formula	space group	system	theory	remark	result	observed
ordered Hf$_{0.5}$Zr$_{0.5}$Se$_{2}$	P$\bar{4}$m2, No. 115	-	PET-MAD-S 1.6 (machine-learned potential)	-	volume 24 Å³/atom	-
wurtzite InSb	-	+0.75% shear deformation between [0001] and [11$\bar{2}$0]	PBE+D3(BJ)	without LO-TO splitting	top optical phonon 178 cm-1	unstrained InSb (zincblende, F-43m): highest zone-centre phonon 179.6 cm⁻¹ (300 K, polarized micro-Raman)
TiV2MoN4	P3m1	P3m1 order with 4% unlike pairs	GGA-PBEsol	-	density 6.952 g/cm³; mean distance to the nearest neighbour 2.079 Å; lattice constant a 2.781 Å; lattice constant c 21.52 Å	-
PbZnSeTe	R3m, No. 160	-	GGA-PBE	-	hole mass (harmonic mean over directions) 0.412 m_e	-
Rb$_{2}$CoP$_{2}$O$_{7}$	Cc, No. 9	-	PBE+U	-	lattice constant a 7.426 Å; lattice constant b 12.87 Å; lattice constant c 9.909 Å; β of the conventional cell 110.4 °	-
InPb$_{2}$VO$_{6}$	Amm2, No. 38	lattice parameters set to ScPb$_{2}$VO$_{6}$ values	LAK	-	calculated band gap 2.4 eV	-
Sn$_{2}$GeSeTe$_{2}$	P3m1, No. 156	+1.5% shear deformation between [1$\bar{1}$00] and [0001]	TASK	-	calculated smallest direct gap 0.782 eV	-
Ga$_{2}$Al$_{2}$SiO$_{8}$	Cm, No. 8	under biaxial strain of +1.5% in the (001) plane, other dimensions fixed	GGA-PBEsol	-	hole mass (harmonic mean over directions) 3.450 m_e; energy relative to the unstrained cell 5.637 meV/atom; mean in-plane stress, positive in tension 6.292 GPa	-
CsHgSe	Cmcm, No. 63	-	r²SCAN	-	volume 38 Å³/atom	-
Zn$_{3}$S$_{2}$Se	I$\bar{4}$m2, No. 119	-	r²SCAN	-	mean electron mass 0.17 m_e	-
Au$_{2}$CuSn$_{3}$	C2/m, No. 12	biaxially strained by +0.5% in the (001) plane	GGA-PBE	-	lattice constant a 13.31 Å; lattice constant b 4.379 Å; lattice constant c 9.226 Å; density 10.05 g/cm³; mean distance to the nearest neighbour 2.742 Å; shortest distance from Au to its first shell of neighbours 2.654 Å	-
Li$_{2}$LaNdO$_{4}$	I$\bar{4}$m2, No. 119	-	GGA-PBEsol	-	volume 15 Å³/atom	-
ordered InTe$_{0.6}$S$_{0.4}$	I4/mmm, No. 139	-1.5% [100] uniaxial strain	GGA-PBEsol	-	volume 26 Å³/atom	-
Cs$_{2}$CuNbSe$_{4}$	Fddd, No. 70	at p = 1.5 GPa	HSEsol	-	calculated band gap 2.5 eV	-
anatase-type SnO$_{2}$	-	lattice parameters set to ZrO$_{2}$ values	mBJ	-	hole mass (harmonic mean over directions) 7.135 m_e	-
trigonal Te	P3$_{1}$21, No. 152	-0.75% [11$\bar{2}$0] uniaxial strain	PBE+D3(BJ)	-	volume 32 Å³/atom	unstrained Te (P3121): volume 33.94 Å³/atom (diffraction)
α-LiAlO$_{2}$	-	-	rSCAN	-	volume 8 Å³/atom	LiAlO2 (P41212): volume 10.43 Å³/atom (345 K, diffraction)
hcp Al	P6$_{3}$/mmc, No. 194	-	EAM (force field)	-	lowest optical phonon at the zone centre (negative if imaginary) 119.6 cm⁻¹	-
Sr3Ti2SnO9	P4/mmm	+4.5% biaxial strain in the (001) plane, other dimensions held	GGA-PBE	-	mean electron mass 0.73 m_e	-
ordered CuIn$_{0.5}$Al$_{0.5}$O$_{2}$	C2/m, No. 12	-	GGA-PBE	-	mean electron mass 0.53 m_e	-
ordered In$_{0.5}$Al$_{0.5}$P$_{0.5}$As$_{0.5}$	P3m1, No. 156	biaxially strained by -1% in the (0001) plane	GGA-PBEsol	-	lowest optical phonon at the zone centre (negative if imaginary) 55.98 cm⁻¹	-
MoSeS	P-3m1	-1.5% uniaxial strain along [11-20]	GFN1-xTB (tight binding)	doubtful: it relaxed to a cell whose proportions differ from the given one's by over 8%	volume 19 Å³/atom	-
ordered Cd$_{0.5}$Zn$_{0.5}$S$_{0.5}$Se$_{0.5}$	P3m1, No. 156	biaxially strained by +1.5% in the (0001) plane	GGA-PBEsol	-	hole mass (harmonic mean over directions) 0.293 m_e; energy relative to the unstrained cell 3.020 meV/atom; mean in-plane stress, positive in tension 1.513 GPa	-
NaLaBiI	P4/mmm, No. 123	-	PBE+D3	-	bulk modulus 35 GPa	-